First-principles data

We ran DFT-r2SCAN on a sheet of Sc₂Se₂Te (strained +3.6% along both in-plane axes) and found that its lowest ω_opt(Γ) (< 0 if imaginary) is 55.77 cm⁻¹.
We ran DFT-PBEsol on Mo2CrN3 (P-3m1) (at 1.5 GPa) and found that its lattice parameter along the a axis is 2.873 Å, its cell parameter along the c axis is 7.883 Å, its crystallographic density Dx is 8.427 g/cm3, its average nearest-neighbor distance ⟨dNN⟩ is 2.092 Å and its mean Cr-site bond distance (CN = 6) is 2.026 Å.
We ran DFT-PBEsol on cubic perovskite BaZrO₃ (uniaxial strain ε = -1.2% along [111]) (remark: without LO-TO splitting) and found that its top zone-centre optical mode is 510 cm⁻¹. When unstrained BaZrO3 (cubic perovskite, Pm-3m) is measured, the highest zone-centre phonon is 516 cm⁻¹ (single crystal, infrared reflectivity with Kramers-Kronig analysis).
We ran revPBE+SOC on HfAg₃C (Pm3̄m) and found that its average DOS within approximately ±0.2 eV of the Fermi level is 0.913 states/eV per atom.
When ScAlO3 (R32) is calculated with DFT-PBE, the conduction-band effective mass is 1.85 m0.
When KIn₂CP (P4mm) (ε_biax = -1.5% in the (110) plane) is calculated with DFT-r2SCAN, the out-of-plane strain normal to (110) is 0.503 %.
We ran RPBE on CoPd (P6̄m2) (uniaxial strain ε = +1.2% along [112̄0]) and found that its total magnetic moment per atom is 1.12 Bohr magnetons per atom. Experimentally, unstrained CoPd (Fm-3m) has a saturation moment per atom of 1.16 μB (extrapolated to 0 K and infinite field, magnetic induction).
When Sb3Se2S (P-3m1) (on the lattice of Bi3Se2S) is calculated with DFT-PBEsol (remark: doubtful), the average DOS within approximately ±0.2 eV of the Fermi level is 0.494 states/eV per atom.